Calculated properties

InGaN2 (P-4m2); DFT-PBEsol; volume 13.3 Å³ per atom
W3GeSi5 (Fmm2); DFT-PBEsol (remark: doubtful); density of states within about 0.2 eV of the Fermi level 0.099 states/eV per atom
WMo (Cmmm), (010) surface, 13.5 Å film; DFT-PBE; work function 4.67 eV
(110) HfReS2Te2 surface (Imm2), d_slab = 10.5 Å; DFT-PBE; mean distance to the nearest neighbour 2.519 Å; distance between the film's outermost nuclei 9.943 Å; shortest distance between two atoms 2.342 Å
B20 MnSi (P213), (001) surface, 6.7 Å film; MACE-MPA-0 (machine-learned potential); surface energy 1.97 J/m²
ordered SnS1.4Se0.6 (Cm); PET-OMAD-S+D3(BJ) (machine-learned potential); volume 21.9 Å³ per atom
BiSb3Se2Te4 (Cm); PET-MAD-S 1.6+D3(BJ) (machine-learned potential); bulk modulus 28 GPa
ordered GaP0.4As0.6 (Cm), neutral As monovacancy (site 1 of 2), 30 atoms per supercell, pure elements as reference; DFT (LDA) (remark: doubtful: it includes the strain energy of another functional's geometry); formation energy 3.51 eV
Li4AlTaO6 (Amm2); DFT-PBEsol; volume 10.5 Å³ per atom
BiSb3Te5Se, sheet; PBEsol+D3(BJ); calculated band gap 0.75 eV
RuIr, (110) film, about 8 Å thick ({100} on the underlying cubic axes); DFT (LDA); calculated band gap 0.00 eV
HfPtSe2Te2, neutral Te-on-Se antisite (next to 1 Hf and 2 Pt) in a sheet, simulation box of 36 atoms; DFT-PBEsol (remark: doubtful); work function 4.34 eV
Li2Ga2Se3S (Cm), (010) surface, 5.9 Å film; PBE+D3 (remark: doubtful: it includes the strain energy of another functional's geometry); surface energy 0.43 J/m²
WGeSi, (110)-oriented film, film thickness ~9 Å; DFT-PBE; lattice constant a 4.647 Å; lattice constant b 8.086 Å; mean distance to the nearest neighbour 2.561 Å; height between the outermost atoms 7.385 Å
As2O5 (Fdd2), neutral O monovacancy (site 3 of 3), simulation box of 28 atoms; revPBE; calculated widest gap near the Fermi level 1.496 eV; calculated gap between filled and empty levels 1.496 eV
Sc2Ge2S5 (P-3m1), ultrathin sheet, layer count 2; DFT (LDA); electron affinity 5.35 eV
Rb2PbCl6 (Fm-3m), neutral Rb monovacancy, simulation box of 36 atoms; DFT-r2SCAN (remark: doubtful); net spin moment of the cell 0.997 μB
(010) ordered TaAs0.5P0.5 surface (Imm2), d_slab = 5.1 Å; PET-MAD-S 1.6 (machine-learned potential); surface energy 2.77 J/m²
PbO (Pmn2_1), ultrathin sheet, layer count 3; HSE06@PBE; ionization potential 5.47 eV
wurtzite GaN (P63mc), neutral O interstitial, 36-atom cell; HSE06@PBE; calculated widest gap near the Fermi level 3.173 eV; calculated gap between filled and empty levels 3.173 eV [observed: undoped GaN (wurtzite, P63mc): band gap 3.4 eV (optical)]
ordered GeS0.5Se0.5 (P2_1/m); rVV10 (remark: doubtful); mean electron effective mass 0.26 electron masses
(110) zinc-blende GaP surface (F-43m), d_slab = 5.8 Å; GLLB-SC; calculated band gap 1.05 eV [observed: GaP (F-43m): band gap 2.3 eV (p-type)]
1T-SnSe2 (P-3m1), sheet, 2 layers; HSE06@PBE; electron affinity 5.11 eV [observed: SnSe2 (P-3m1): electron affinity 5.18 eV (n-type)]
ordered Ga0.75Al0.25Sb (P3m1); DFT-r2SCAN; lattice constant a 4.335 Å; lattice constant c 14.28 Å
(001) CoPd surface (C2/m), d_slab = 8.7 Å; BLYP (remark: doubtful: it includes the strain energy of another functional's geometry); surface energy 1.20 J/m²
KLaTi2O6 (I-42m); DFT-PBE; formation energy -2.99 eV per atom
Mg2AsI (R3m), (11-20) surface, 6.7 Å film; HSE06@PBE; calculated band gap 2.04 eV
ordered W0.25Mo0.75 (P4/mmm), with +1.5% equibiaxial strain applied parallel to (001); DFT-PBEsol; lattice constant a 3.181 Å; lattice constant c 6.216 Å
MnP-type NiSi; PW91; density of states within about 0.2 eV of the Fermi level 0.287 states/eV per atom
Ga3Al2As5 (Cm), Te substituting for As (site 4 of 5), 1 in 15; PET-OMat-S (machine-learned potential); substitution energy 0.47 eV
(110) Co2ZnSn surface (P4/mmm), d_slab = 4.3 Å; DFT-PBEsol; surface energy 1.23 J/m²
cubic SrHfO3 (Pm-3m), Ti substituting for Hf, 1 in 8; DFT-r2SCAN; lattice constant a 4.083 Å; mean distance from the doped site to its 6 nearest neighbours 1.987 Å; change in volume per atom -1.628 %